Formula; Symmetry; Case; measured; Method; Volume per atom [A^3/atom]
GeSiN2O; #8; (001) plane strained biaxially by +0.5%; -; GGA-PBEsol; 13.0
ScRhCu2; #139; -; -; PET-OMat-S (machine-learned potential); 14.3
ThNF; R-3m; +1.5% biaxial strain in the (0001) plane; -; r2SCAN meta-GGA; 16.0
NbNiIrPt; #47; -; -; GGA-PBEsol; 14.1
chalcopyrite zinc tin nitride; #122; (001) plane strained biaxially by -1%; -; PET-MAD-S 1.6 (machine-learned potential); 13.4
NiSn2; #225; -; -; HISS; 19.5
BaSrAgBi; #216; -; -; TM; 33.6
copper indium ditelluride (CuInTe2); #122; -; volume 29.33 Å³/atom (diffraction); GGA-PBEsol; 29.6